Calculated properties

In4C3 (space group R-3m) by LDA => lowest ω_opt(Γ) (< 0 if imaginary) 62.66 cm⁻¹
rhombohedral perovskite LaGaO3, under biaxial strain of +1.2% in the (0001) plane by PET-OMat-S (machine-learned potential) => total energy per atom referenced to zero strain 3.635 meV atom⁻¹, average in-plane stress (tensile positive) 3.917 GPa
Cd2BN2Cl (space group C2/c) by r2SCAN => volumetric mass density 4.756 g/cc, ⟨dNN⟩ 1.840 Å, cell parameter a 9.442 Å, lattice parameter b 7.006 Å, unit-cell edge length c 6.845 Å, cell angle beta (conventional cell) 112.7 deg
FrCoF6 (space group R-3), on the lattice of FrRhF6 by r²SCAN+rVV10 => largest single-site spin moment (m_max) 1.466 μ_B
CrCuTe4 (space group P2/m), -1.5% biaxial strain in the (100) plane by r2SCAN => calculated bandgap energy 0.00 eV
Cs2ScInI4Br2 (space group P-1) by r2SCAN => calculated Eg^dir 2.219 eV
ordered HgS0.2Se0.8 (space group R3m) by r2SCAN => volumetric mass density 7.779 g/cc, ⟨dNN⟩ 2.643 Å, cell parameter a 4.336 Å, unit-cell edge length c 53.13 Å, Hg-site bond length averaged over the 4 nearest neighbours 2.656 Å
InAl2B2As5 (space group R3m), +3.38% shear, axes [11-20] and [0001] by PBEsol => total energy per atom referenced to zero strain 2.548 meV atom⁻¹, shear stress 1.202 GPa
Nb3RuCN3 (space group Pm) by AM05 => average DOS within approximately ±0.2 eV of the Fermi level 0.406 states/eV per atom
Li2ZnBrCl3 (space group Cm) by r2SCAN (remark: doubtful) => reciprocal of the direction-averaged inverse hole effective mass 1.916 m_0
IrSeF (space group R3m) by HSE06+D3 => calculated bandgap energy 2.32 eV
NbV2SiC4 (space group P3m1) by PBEsol => formation energy per atom 0.10 eV/atom
SrCaAuP (space group F-43m) by PET-OMAD-S (machine-learned potential) => volume per atom 23.6 Å³/atom
AgBiS (space group Pnma) by PET-OMat-S (machine-learned potential) => volume per atom 29.0 Å³/atom
SrHfP2O8 (space group P-3) by HISS+SOC => elastic stiffness c13 29.16 GPa, elastic stiffness c33 89.95 GPa, elastic stiffness c44 49.62 GPa, Voigt-Reuss-Hill Poisson ratio ν_VRH 0.248, polycrystalline longitudinal sound velocity 5.498 km s⁻¹, aggregate shear-wave velocity VS 3.182 km s⁻¹
BaMnRhP2 (space group I-4m2) by HSE06 => K0 91 GPa
MgHf3N4 (space group Pm-3m) by rSCAN => formation energy per atom -1.95 eV/atom
PbSn2S3 (space group Immm) by PET-OMat-S (machine-learned potential) => volume per atom 25.7 Å³/atom
MoN (space group P63/mmc) by HSE12s => lowest ω_opt(Γ) (< 0 if imaginary) 127.8 cm⁻¹
ordered GaP0.2As0.8 (space group R3m) by HSE06 => formation energy per atom -0.47 eV/atom
Mg2PbGeAs4 (space group I-4) by HSE06 (remark: without LO-TO splitting) => ω_max(Γ) 302 cm⁻¹
InPOTeSe2 (space group P1) by r2SCAN (remark: doubtful: two programs disagree under PBEsol; without LO-TO splitting) => ω_max(Γ) 994 cm⁻¹
Mg2PbSnS4 (space group P2/m) by r2SCAN (remark: doubtful) => CBM effective mass 0.33 m_0
La2Cr2O3S2 (space group I4/mmm) by PBEsol (remark: not the ground state) => average DOS within approximately ±0.2 eV of the Fermi level 0.498 states/eV per atom, DOS spin polarization near EF 12.33 %
rhombohedral Bi2Te3 (space group R-3m), under uniaxial strain of -1.5% in the [11-20] direction by r²SCAN+D3(BJ) (remark: without LO-TO splitting) => ω_max(Γ) 148 cm⁻¹ [expt.: unstrained Bi2Te3 (R-3m): highest zone-centre phonon 137.6 cm⁻¹ (4 K, Raman scattering)]
Mg2HgZnSeTe3 (space group Cm) by SOGGA => volume per atom 30.3 Å³/atom
Cd3SeC3 (space group P-6m2) by LDA => formation energy per atom 0.88 eV/atom
Ag4TeS7 (space group P1), +2.4% biaxial strain in the (001) plane by TASK => calculated bandgap energy 2.04 eV
delta-Al3Ni2 (space group P-3m1), under uniaxial strain of -2% in the [11-20] direction by optB88-vdW => average DOS within approximately ±0.2 eV of the Fermi level 0.258 states/eV per atom
MnPd2PtO6 (space group Cmmm) by LDA (remark: doubtful: it includes the strain energy of another functional's geometry) => formation energy per atom -0.98 eV/atom
Cr2Pt3 (space group I4/mmm) by r2SCAN (remark: doubtful: it relaxed to a cell whose proportions differ from the given one's by over 8%) => formation energy per atom -0.26 eV/atom
Ti4NbWAl6 (space group C2/m) by HSE06 => formation energy per atom -0.37 eV/atom